BC2N (#17), biaxial ε∥ = -2.4%, (010) plane; GGA-PBE; static dielectric constant ε0: 7
PtSTe, sheet; GGA-PBE; mean density of states in a window of roughly ±0.2 eV centred on EF: 0.990 states/eV per atom
TaCrAlC (#164), P = 10 GPa; r²SCAN; volumetric strain: -4.332 %
FeCo3PdNi3 (#115), +2.4% [001] uniaxial strain, lateral dimensions fixed; DFT-LDA; calculated bandgap: 0.0 eV
SnSe, sheet; GGA-PBEsol; calculated bandgap: 0.7 eV
NbAlN2 (#156); PET-OMat-S (machine-learned potential); volume: 12 Å³ per atom
InAlO3 (#194), biaxial ε∥ = +0.5%, (0001) plane; HSE06@PBE; calculated direct gap Eg,dir: 4.283 eV
SrRuO3 (I4/mcm), +3% uniaxial strain along [110], other dimensions held; GGA-PBE; nearest-neighbor distance averaged over all atoms: 2.130 angstrom; shortest O nearest-neighbour distance: 1.999 angstrom; d_max from O to its first coordination shell: 2.054 angstrom
β-LiVAsO5; GGA-PBE; lattice parameter a: 7.689 angstrom; unit cell dimension b: 6.530 angstrom; lattice parameter c: 7.560 angstrom; ρ_calc: 3.724 g/cm^3; nearest-neighbor distance averaged over all atoms: 1.742 angstrom; shortest Li nearest-neighbour distance: 2.047 angstrom [experimental value: a = 7.592, b = 6.471, c = 7.422 Å (diffraction, on the paper's own axes)]
Li2BiNbO6 (Amm2); MACE-MPA-0 (machine-learned potential); volume: 15 Å³ per atom
Mg3FeTe4 (#115), biaxial ε∥ = +2.4%, (110) plane; DFT-LDA; largest on-site spin moment: 2.730 Bohr magnetons; E_strain: 3.706 meV per atom; average of the two in-plane principal stresses (tension taken as positive): 0.799 GPa
Li2SnN2 (#164), uniaxial [0001] strain of +0.5%; TPSS; E_strain: 0.120 meV per atom; uniaxial stress σ (positive in tension): 0.815 GPa
SnSi7 (#115); GFN1-xTB (tight binding); VRH shear modulus G: 39.00 GPa; modulus of elasticity (Hill average): 100.9 GPa; c11: 141.1 GPa; c12: 39.52 GPa; c13: 62.70 GPa; c33: 123.2 GPa
WMo3S3Se5 (#6); vdW-DF; volume: 22 Å³ per atom
MnFePtCo (#99); GGA-PBEsol; net spin moment: 2.1 μB/atom
MgEuGa (#62); PBE+U; largest on-site spin moment: 6.770 Bohr magnetons
Ga5AlN6 (#157); GGA-PBEsol; volume: 11 Å³ per atom
PtAgCu2 (#166); GGA-PBEsol; volume: 14 Å³ per atom
InAuTe (#194); GGA-PBEsol; ρ_calc: 9.265 g/cm^3; nearest-neighbor distance averaged over all atoms: 2.958 angstrom; average of the 6 shortest interatomic distances from the In site: 3.404 angstrom
rock-salt CoO (Fm-3m), on the lattice of FeO; GGA-PBEsol; mean density of states in a window of roughly ±0.2 eV centred on EF: 1.916 states/eV per atom; mean magnitude of the group velocity on the Fermi surface: 1.019 10⁵ m/s; spin polarisation of the electronic states near the Fermi level: -87.11 %; largest on-site spin moment: 2.601 Bohr magnetons [experimental value: unstrained CoO (Fm-3m): ordered moment 3.864 μB (for Co, 100 K, neutron powder diffraction)]
cubic caesium silver antimony bromide; r²SCAN; ρ_calc: 4.565 g/cm^3; nearest-neighbor distance averaged over all atoms: 3.038 angstrom; lattice parameter a: 11.24 angstrom; average of the 12 shortest interatomic distances from the Cs site: 3.973 angstrom [experimental value: a = 11.158 Å (single crystal, single-crystal X-ray diffraction)]
TiTa4NbC6 (P3m1), +2.4% uniaxial strain along [0001], other dimensions held; GGA-PBEsol; nearest-neighbor distance averaged over all atoms: 2.223 angstrom; shortest Ta nearest-neighbour distance: 2.220 angstrom; d_max from Ta to its first coordination shell: 2.239 angstrom
TiGeO4 (#216), P = 4.5 GPa; WC; calculated bandgap: 4.7 eV
TaZrSi2 (#166), (0001) biaxial strain, ε∥ = +2%, ε⊥ = 0; WC (remark: doubtful: it includes the strain energy of another functional's geometry); E_strain: 10.59 meV per atom
Bi2MnAlO6 (#38); GGA-PBEsol; largest on-site spin moment: 3.583 Bohr magnetons
Tl2La2Sb2O (#44); MACE-MPA-0 (machine-learned potential); minimum optical phonon frequency ω_min at the Γ point (imaginary modes negative): 19.30 cm^-1
LiAu3 (#139); revTPSS; mean density of states in a window of roughly ±0.2 eV centred on EF: 0.234 states/eV per atom; mean magnitude of the group velocity on the Fermi surface: 10.99 10⁵ m/s
Li2CdZnP2 (R3m), -2% biaxial strain in the (0001) plane; rSCAN; calculated bandgap: 1.4 eV
TaWAl10 (#149), uniaxial [11-20] strain of -1.2%; r²SCAN; calculated bandgap: 0.0 eV
cubic perovskite BaNbO3 (#221), uniaxial [110] strain of -0.75%; CHGNet 0.3.0 (machine-learned potential); volume: 14 Å³ per atom [experimental value: unstrained BaNbO3 (Pm-3m): volume 13.18 Å³/atom (diffraction)]
ScInO3 (#155), biaxial ε∥ = -3%, (0001) plane; PBEsol0; calculated direct gap Eg,dir: 5.519 eV
CoNi3Ge2Si2 (#99), uniaxial [001] strain of -0.8%; SevenNet-0 (machine-learned potential); volume: 12 Å³ per atom